| compound | symmetry | case | lab value | method | result |
|---|---|---|---|---|---|
| PbAg2SnS4 | I222 | - | - | r2SCAN | ΔEf -0.39 eV/atom |
| zircon-type YbAsO4 | - | ε_[001] = +1.5%, uniaxial | unstrained YbAsO4 (I41/amd): volume = 12.64 Å³/atom (293 K, diffraction) | HSE06 | mean atomic volume 12.6 Å3/atom |
| MnFeCo3PtNi2 | P2/m | under biaxial strain of +2.4% in the (001) plane | - | PBEsol | density of electronic states g(E) within roughly 0.2 eV on either side of the Fermi level 1.085 states/eV per atom; spin polarization near EF -27.17 %; maximum local spin moment 3.050 Bohr magnetons; elastic strain energy 15.72 meV per atom; half-trace of the in-plane stress tensor (compression negative) 9.144 GPa |
| SrPdPb3 | I4mm | - | - | AM05 | mean atomic volume 29.1 Å3/atom |